Computed values

When MgZnSe2 in R-3m (+1% biaxial strain in the (0001) plane) is calculated with r2SCAN, the volume is 19.9 Å³/atom.
When monoclinic Cu₂GeS₃ (biaxially strained by +0.5% in the (010) plane) is calculated with HSE06, the volume is 18.8 Å³/atom.
When unstrained NiSi (Pnma) is measured, the volume is 12.09 Å³/atom (diffraction). When MnP-type NiSi in Pnma (-2% uniaxial strain along [001]) is calculated with r2SCAN+rVV10, the volume is 11.7 Å³/atom.
We ran LDA on orthorhombic ordered Ga₀.₂₅Al₀.₇₅Sb in Pmm2, #25 and found that its volume is 28.2 Å³/atom.
When BeS in P42/mnm is calculated with LDA, the volume is 14.5 Å³/atom.
We ran HSE06 on orthorhombic As1 Bi1 Sb2 Y4 in Cmmm, #65 and found that its volume is 28.7 Å³/atom.
When Ba2LaTaO6 in C2/m is calculated with r2SCAN+D3(BJ), the volume is 16.0 Å³/atom.
We ran MACE-MPA-0 (machine-learned potential) on monoclinic Au2 Ba1 O2 Se2 Sn1 in C2, #5 (remark: doubtful: it relaxed to a cell whose proportions differ from the given one's by over 8%) and found that its volume is 26.0 Å³/atom.
We ran r2SCAN on orthorhombic ordered Ba₀.₅Sr₀.₅BrI in Imma, #74 and found that its volume is 37.2 Å³/atom.
When tetragonal I2 K4 O1 in I4/mmm, #139 is calculated with PBEsol, the volume is 34.0 Å³/atom.
When cubic Ag2 P1 in Fm3̄m, #225 is calculated with PET-MAD-S 1.6 (machine-learned potential), the volume is 18.6 Å³/atom.
When monoclinic Ba2 Br2 O2 Zn1 in C2/m, #12 is calculated with MS-PBEl, the volume is 26.3 Å³/atom.
We ran PBEsol on cubic Re1 S1 Se1 in F4̄3m, #216 and found that its volume is 18.4 Å³/atom.
When tetragonal Cu2 Ga1 Rh1 in P4/mmm, #123 (+2% uniaxial strain parallel to [110]) is calculated with PBEsol, the volume is 12.6 Å³/atom.
When Ge1 N2 Zn1 (Pna21) is measured, the volume is 11.40 Å³/atom (diffraction). When rhombohedral Ge1 N2 Zn1 in R3̄m, #166 is calculated with PBEsol, the volume is 9.5 Å³/atom.
When BaIn2O4 (P21/c) at ambient pressure is measured, the volume is 14.68 Å³/atom (diffraction). When BaIn2O4 in Fd-3m (at 1.5 GPa) is calculated with r2SCAN, the volume is 15.9 Å³/atom.
We ran OFR2 on orthorhombic Ag1 Sr2 in Pnnm, #58 (under 4 GPa) and found that its volume is 36.0 Å³/atom.
Measurements on unstrained PbO2 (P42/mnm) find a volume of 13.88 Å³/atom (diffraction). We ran PET-MAD-S 1.6+D3(BJ) (machine-learned potential) on plattnerite (PbO₂) (biaxially strained by +1.5% in the (110) plane) and found that its volume is 14.4 Å³/atom.
We ran MACE-MPA-0 (machine-learned potential) on tetragonal Co2 Ge1 S4 in I4̄2m, #121 and found that its volume is 18.3 Å³/atom.
We ran HSE06 on tetragonal Co2 Mg1 P2 in I4/mmm, #139 and found that its volume is 12.3 Å³/atom.
In the lab, unstrained S1 Sn1 (Pnma) shows a volume of 24.31 Å³/atom (diffraction). We ran optB86b-vdW on orthorhombic S1 Sn1 in Pnma, #62 (+1.2% uniaxial strain parallel to [001]) and found that its volume is 24.4 Å³/atom.
We ran PBEsol on tetragonal Hf1 N1 V2 in P4/nmm, #129 and found that its volume is 12.5 Å³/atom.
We ran PBEsol on tetragonal Cu2 Mg1 O2 Se2 Sr2 in I4/mmm, #139 and found that its volume is 16.3 Å³/atom.
When orthorhombic ordered Ba₀.₅Ca₀.₅Se₃ in Amm2, #38 is calculated with PBEsol+D3(BJ), the volume is 27.4 Å³/atom.
When rhombohedral As1 B5 P3 Sb1 in R3m, #160 is calculated with r2SCAN, the volume is 13.3 Å³/atom.
In experiments on unstrained AlSb (F-43m), the volume is 28.86 Å³/atom (diffraction). When wurtzite AlSb in P6₃mc, #186 (biaxially strained by +0.75% in the (0001) plane) is calculated with PBEsol, the volume is 29.5 Å³/atom.
We ran HSE06 on monoclinic O7 Sb2 Zn2 in C2/m, #12 and found that its volume is 14.5 Å³/atom.
When monoclinic Bi1 K2 S4 Y1 in P2/m, #10 (+2.25% uniaxial strain parallel to [100]) is calculated with HISS+SOC, the volume is 26.7 Å³/atom.
Experimentally, unstrained Al1 C2 Ta3 (P63/mmc) has a volume of 13.32 Å³/atom (293 K, diffraction). When hexagonal Al1 C2 Ta3 in P6₃/mmc, #194 (+0.5% uniaxial strain parallel to [0001]) is calculated with PBEsol, the volume is 13.1 Å³/atom.
Measurements on PdSe2 (Pbca) find a volume of 21.20 Å³/atom (diffraction). We ran r2SCAN on pyrite PdSe₂ and found that its volume is 20.2 Å³/atom.
We ran r2SCAN+rVV10 on tetragonal Ag1 Pd1 in P4/nmm, #129 ((4,4) superlattice) and found that its volume is 15.8 Å³/atom.
We ran PBEsol on orthorhombic Al1 V1 W1 in Cmcm, #63 and found that its volume is 14.3 Å³/atom.